{"compound": "Hf₃Zr₂S₃Se₇", "space_group": "#156", "system": "ε_biax = -0.75% in the (0001) plane", "method": "r²SCAN+D3(BJ)", "εzz (z normal to the (0001) plane) [%]": 0.316}
{"compound": "Rb₂WI₆", "space_group": "#225", "method": "PBEsol", "density of states within about 0.2 eV of the Fermi energy [states/eV per atom]": 1.003, "Voigt–Reuss–Hill shear modulus [GPa]": 6.33, "Young's modulus (Voigt–Reuss–Hill average) [GPa]": 16.48, "elastic stiffness constant C11 [GPa]": 18.78, "elastic stiffness constant C12 [GPa]": 11.30, "elastic stiffness constant C44 [GPa]": 9.01}
{"compound": "Zr₂Nb₂MoC₅", "space_group": "#166", "method": "PET-OMat-S (machine-learned potential)", "volume per atom [Å³ per atom]": 11.8}
{"compound": "ZrMoP₂", "space_group": "#44", "method": "PBE+rVV10L", "volume per atom [Å³ per atom]": 16.3}
{"compound": "KI", "space_group": "Pm-3m", "method": "PBEsol", "orientationally averaged electronic relative permittivity εr,∞": 3.393, "zero-frequency electronic refractive index (directional average)": 1.842, "optical birefringence (extraordinary minus ordinary)": 0.000, "experimental value": "KI (Fm-3m): refractive index = 1.6731 (at 546 nm, 293 K); KI (NaCl structure, Fm-3m): electronic permittivity = 2.69 (square of refractive index)"}
{"compound": "ordered ZnS₀.₈₇₅Se₀.₁₂₅", "space_group": "#6", "system": "uniaxial [010] strain of -1.5%", "method": "PET-MAD-S 1.6+D3(BJ) (machine-learned potential)", "volume per atom [Å³ per atom]": 19.6}
{"compound": "NbMoRh₆", "space_group": "#187", "method": "r²SCAN", "E_form [eV/atom]": -0.42}
{"compound": "GeSb₂Se₂Te₂", "system": "atomically thin sheet, in-plane εxx = εyy = -1.5%", "method": "PBEsol", "effective mass of electrons [m_0]": 0.32}
{"compound": "Au₂CuIn", "space_group": "#47", "method": "PBEsol", "lowest zone-centre optic mode frequency (negative when imaginary) [cm^-1]": 43.85}
{"compound": "MoRu₃", "space_group": "#194", "system": "ε_biax = -1.5% in the (0001) plane", "method": "SevenNet-l3i5 (machine-learned potential)", "energy relative to the unstrained structure [meV/atom]": 9.588, "average in-plane stress (σxx + σyy)/2 (tensile > 0) [GPa]": -7.463}
{"compound": "ordered Mg₀.₅Zn₀.₅O", "space_group": "#115", "system": "P = 4 GPa", "method": "PBEsol", "volume per atom [Å³ per atom]": 11.5}
{"compound": "cubic germanium telluride", "method": "MS2", "volume per atom [Å³ per atom]": 25.4, "experimental value": "volume = 26.81 Å³/atom (diffraction)"}
{"compound": "zinc-blende ZnS", "space_group": "F-43m", "method": "PBE+D3", "volume per atom [Å³ per atom]": 19.6, "experimental value": "volume = 19.78 Å³/atom (diffraction)"}
{"compound": "Hf2Co2Ga", "space_group": "P4/mbm", "method": "PBE", "maximum local spin moment [μB]": 0.000}
{"compound": "Ag₃Cu₃Sn₂", "space_group": "#25", "method": "PBE", "longest Cu–X distance (X = first-shell neighbor) [Å]": 3.221}
{"compound": "NbSiC2", "space_group": "P63mc", "method": "PET-OMat-S (machine-learned potential)", "lowest zone-centre optic mode frequency (negative when imaginary) [cm^-1]": 81.04}